Simulation summary

triclinic Cs4SrCaMg2Bi4 (space group P1) by DFT (PBEsol) => volume 41.6 Å³/atom
monoclinic Sb2STe2 (space group Cm), external pressure of 1.5 GPa by PET-OMAD-S+D3(BJ) (machine-learned potential) => volume 25.4 Å³/atom
rhombohedral CuSnNS (space group R-3m) by DFT (PBEsol) => volume 14.8 Å³/atom
trigonal Gd2Pd6In (space group P-3m1), +0.75% [0001] uniaxial strain by PET-OMat-S (machine-learned potential) => volume 19.5 Å³/atom
Mn2IrCo2PdAl2 (space group Pmmm) by DFT (PBEsol) => volume 12.6 Å³/atom
monoclinic CH7N7O4 (space group Pc), external pressure of 1.5 GPa by DFT-LDA => volume 7.9 Å³/atom; vs lab value: CH7N7O4 (Pc) at ambient pressure: volume = 9.59 Å³/atom (293 K, diffraction)
hexagonal FePdS2 (space group P-6m2), -1% [0001] uniaxial strain by DFT (PBEsol) => volume 14.6 Å³/atom
monoclinic Ge3Si2C (space group Cm), biaxially strained by -2% in the (001) plane by PET-OMat-S (machine-learned potential) => volume 17.5 Å³/atom
triclinic Mg2Cd2ZnS5 (space group P1), P1 ordering, 55% unlike pairs by DFT (PBEsol) => volume 22.7 Å³/atom
X2-Y2SiO5 (space group C2/c) by DFT (PBEsol) => volume 13.2 Å³/atom; vs lab value: volume = 13.83 Å³/atom (diffraction)
hexagonal KCdCO3Cl (space group P-6m2) by SevenNet-l3i5+D3(BJ) (machine-learned potential) => volume 16.6 Å³/atom
monoclinic Y3Cu4Al2 (space group C2/m) by optPBE-vdW => volume 19.5 Å³/atom
orthorhombic SrSnSe2 (space group Pmc2_1) by WC => volume 28.7 Å³/atom
YbOCl (space group R-3m) by rev-vdW-DF2 => volume 18.2 Å³/atom
orthorhombic AuZnGa2 (space group Cmcm) by DFT (PBEsol) => volume 17.1 Å³/atom
cubic Rh7Zn (space group Fm-3m) by DFT (r2SCAN) => volume 13.7 Å³/atom
trigonal NiPt4Al5 (space group P3m1) by DFT (PBEsol) => volume 14.6 Å³/atom
orthorhombic Au2CuAlTe4 (space group Aem2), external pressure of 0.5 GPa by DFT (PBEsol) => volume 27.8 Å³/atom
tetragonal PdInSn4 (space group P4/mmm) by SCAN+rVV10 => volume 25.8 Å³/atom
tetragonal Ba3Sr5Ti8O24 (space group P4/mmm), biaxially strained by +1.5% in the (110) plane by DFT (PBEsol) => volume 12.3 Å³/atom
cubic Cs2AgRhF6 (space group Fm-3m) by LDA+U => volume 15.8 Å³/atom
tetragonal ScAu2O4 (space group I4_1/a) by DFT (PBEsol) => volume 11.7 Å³/atom
tetragonal Ti2IrRh5 (space group I4/mmm) by DFT (PBEsol) => volume 13.8 Å³/atom
Ti5V2 (space group I4/mmm) by PET-OMat-S (machine-learned potential) => volume 16.3 Å³/atom